Simulation summary

As measured, Ca2CoTeO6 (P21/c) has an ordered moment of 2.37 μB (for Co, at 2.2 K, by neutron diffraction, on a powder). According to r²SCAN+rVV10, double perovskite Ca₂CoTeO₆ has a largest spin moment on one atom of 2.631 μB. According to HISS, Ni₂AgZnF₈ (space group #65) (remark: not the ground state) has a largest spin moment on one atom of 1.805 μB. At the r²SCAN level, VGa₂O₄ (space group #74) shows a largest spin moment on one atom of 2.230 μB. According to HISS, a P_Se center (site 1 of 3) in ordered Cd₀.₂₅Hg₀.₇₅Se (space group #31) (1 out of 16) has a largest spin moment on one atom of 0.110 μB. According to HSE, a GdBiO₄(001) slab (space group #14) (11.6 Å thick film) has a largest spin moment on one atom of 6.923 μB. At the v2-sregTM level, KH₂CoPO₅ (space group #31) shows a largest spin moment on one atom of 2.655 μB. At the r²SCAN level, the (100) surface of Li2MnTeO6 (space group C2) (9.5 Å film) shows a largest spin moment on one atom of 2.610 μB. According to PBEsol+U, an ultrathin sheet of FeWO₄Cl (space group #129) (number of layers: 2) (remark: not the ground state) has a largest spin moment on one atom of 4.332 μB. According to HISS, a CrBr₂(001) slab (space group #136) (9.4 Å thick film) has a largest spin moment on one atom of 3.793 μB. According to GGA-PBEsol, a neutral Br vacancy in Sr2SbBr (space group R-3m) (28-atom cell) has a largest spin moment on one atom of 0.016 μB. According to HSE, an YFeF₆(100) slab (space group #12) (7.9 Å thick film) has a largest spin moment on one atom of 4.349 μB. At the r²SCAN+D3(BJ) level, an Ir_Sn center in CaSnO₃ (space group #148) (1 out of 8) (remark: doubtful: the run may have ended in a false, metastable or unconverged electronic or spin state) shows a largest spin moment on one atom of 0.555 μB. At the r²SCAN level, La₄MnOSe₆ (space group #186) shows a largest spin moment on one atom of 4.390 μB. According to GGA-PBEsol, the (11-20) surface of BaRhTeO6 (space group P312) (10.5 Å film) has a largest spin moment on one atom of 0.000 μB. According to HSE, an ultrathin sheet of YCuMnTe₃ (space group #63) (1-layer-thick film) has a largest spin moment on one atom of 4.505 μB. At the LDA+U level, a Ce_W center in α-WO₃ (space group #130) (25% Ce doping) shows a largest spin moment on one atom of 0.000 μB.